With MACE-MPA-0 (machine-learned potential), we obtain for MgZn3S2Se2 [R-3m, rhombohedral] (remark: without LO-TO splitting) a highest phonon wavenumber at q = 0 (without LO–TO splitting) of 301 cm^-1.

With PET-OMat-S (machine-learned potential), we obtain for MnCoZn4 [P4/mmm, tetragonal] (-3% uniaxial strain along [100]) (remark: without LO-TO splitting) a highest phonon wavenumber at q = 0 (without LO–TO splitting) of 240 cm^-1.

Calculations on FePt2Ni [P4/mmm, tetragonal] with optPBE-vdW (remark: without LO-TO splitting) yield a highest phonon wavenumber at q = 0 (without LO–TO splitting) of 216 cm^-1.

With DFT (PBEsol), we obtain for CaInSiH [P3m1, trigonal] (on the lattice of CaInGeH) (remark: without LO-TO splitting) a highest phonon wavenumber at q = 0 (without LO–TO splitting) of 1098 cm^-1.

With r2SCAN meta-GGA, we obtain for Co2NiCu3Sn6 [R-3] (at 12 GPa) (remark: without LO-TO splitting) a highest phonon wavenumber at q = 0 (without LO–TO splitting) of 297 cm^-1.

With DFT (PBEsol), we obtain for Cd2HgSe3 [Cc] (+0.75% biaxial strain in the (001) plane) (remark: without LO-TO splitting) a highest phonon wavenumber at q = 0 (without LO–TO splitting) of 186 cm^-1.

With r2SCAN meta-GGA, we obtain for Ta3Mo2 [R-3m] (remark: without LO-TO splitting) a highest phonon wavenumber at q = 0 (without LO–TO splitting) of 238 cm^-1.

Calculations on LaAg2Si2 [I4/mmm, tetragonal] with DFT (PBEsol) (remark: without LO-TO splitting) yield a highest phonon wavenumber at q = 0 (without LO–TO splitting) of 431 cm^-1.

Calculations on Sc2GeO5 [Cmc2_1, orthorhombic] with MACE-MPA-0 (machine-learned potential) (remark: without LO-TO splitting) yield a highest phonon wavenumber at q = 0 (without LO–TO splitting) of 814 cm^-1.

With DFT (PBEsol), we obtain for zinc monoselenide [P6_3/mmc, hexagonal] (remark: without LO-TO splitting) a highest phonon wavenumber at q = 0 (without LO–TO splitting) of 192 cm^-1. Experimentally, ZnSe (zinc blende, F-43m) has a highest zone-centre phonon of 205 cm⁻¹ (powder, 300 K, Raman scattering).

With DFT (PBEsol), we obtain for TiIrZn2 [F-43m] (remark: without LO-TO splitting) a highest phonon wavenumber at q = 0 (without LO–TO splitting) of 257 cm^-1.

Calculations on Al3B2As5 [R3m, rhombohedral] (-2.4% biaxial strain in the (10-10) plane) with PET-OMat-S (machine-learned potential) (remark: without LO-TO splitting) yield a highest phonon wavenumber at q = 0 (without LO–TO splitting) of 682 cm^-1.

Calculations on ZrMoSe3Te [P3m1, trigonal] (at 2 GPa) with r²SCAN+rVV10 (remark: without LO-TO splitting) yield a highest phonon wavenumber at q = 0 (without LO–TO splitting) of 333 cm^-1.

Calculations on Mg2HgZn5Se8 [P3m1, trigonal] (+1.5% uniaxial strain along [11-20]) with DFT (PBEsol) (remark: without LO-TO splitting) yield a highest phonon wavenumber at q = 0 (without LO–TO splitting) of 329 cm^-1.

With r2SCAN meta-GGA, we obtain for Ti4ZnPd [Cmmm] (remark: without LO-TO splitting) a highest phonon wavenumber at q = 0 (without LO–TO splitting) of 307 cm^-1.

Calculations on LaTaNi2Ge2 [P-3m1] with DFT (PBEsol) (remark: without LO-TO splitting) yield a highest phonon wavenumber at q = 0 (without LO–TO splitting) of 255 cm^-1.

Calculations on paramontroseite vanadium(IV) oxide with SevenNet-0 (machine-learned potential) (remark: doubtful: it relaxed to a cell whose proportions differ from the given one's by over 8%; without LO-TO splitting) yield a highest phonon wavenumber at q = 0 (without LO–TO splitting) of 709 cm^-1. As measured, VO2 (low-temperature phase, P21/c) has a highest zone-centre phonon of 710 cm⁻¹ (infrared-active, E perpendicular to a_m, infrared spectroscopy).

Calculations on Ga3Al2As3P2 [Cm, monoclinic] (+2.25% shear strain between [001] and [010]) with r2SCAN meta-GGA (remark: without LO-TO splitting) yield a highest phonon wavenumber at q = 0 (without LO–TO splitting) of 432 cm^-1.

With PET-MAD-S 1.6 (machine-learned potential), we obtain for ScAgS2 [P3m1] (remark: without LO-TO splitting) a highest phonon wavenumber at q = 0 (without LO–TO splitting) of 346 cm^-1.

With DFT-LDA, we obtain for GeSi7 [Cm] (-2.4% biaxial strain in the (001) plane) (remark: without LO-TO splitting) a highest phonon wavenumber at q = 0 (without LO–TO splitting) of 533 cm^-1.

With rVV10, we obtain for CdTlF6 [P-1, triclinic] (remark: doubtful: it relaxed to a cell whose proportions differ from the given one's by over 8%; without LO-TO splitting) a highest phonon wavenumber at q = 0 (without LO–TO splitting) of 425 cm^-1.

With PET-MAD-S 1.6 (machine-learned potential), we obtain for MgLaCuAu [R3m, rhombohedral] (remark: without LO-TO splitting) a highest phonon wavenumber at q = 0 (without LO–TO splitting) of 252 cm^-1.

Calculations on Ni6AgSb [P-6m2] (on the lattice of Ni6InSb) with r2SCAN meta-GGA (remark: without LO-TO splitting) yield a highest phonon wavenumber at q = 0 (without LO–TO splitting) of 256 cm^-1.

With DFT-LDA, we obtain for MoInO4 [Cmmm, orthorhombic] (remark: without LO-TO splitting) a highest phonon wavenumber at q = 0 (without LO–TO splitting) of 795 cm^-1.